Simulation summary

crystal & space group & case & functional & V/N [Å³/atom] & observed \\
\hline
MoPt$_{2}$ & #71 & -1% uniaxial strain along [010] & PET-OMAD-S (machine-learned potential) & 14.8 & unstrained MoPt2 (Immm): volume 14.77 Å³/atom (diffraction) \\
SrMg$_{2}$P$_{2}$ & #164 & - & r2SCAN meta-GGA & 23.2 & - \\
ZrTiFe$_{2}$ & #123 & - & HSE06 hybrid DFT & 14.2 & - \\
CsSnI$_{3}$ & #140 & - & SCAN+rVV10 & 46.1 & CsSnI3 (Pnma): volume 43.59 Å³/atom (300 K, diffraction) \\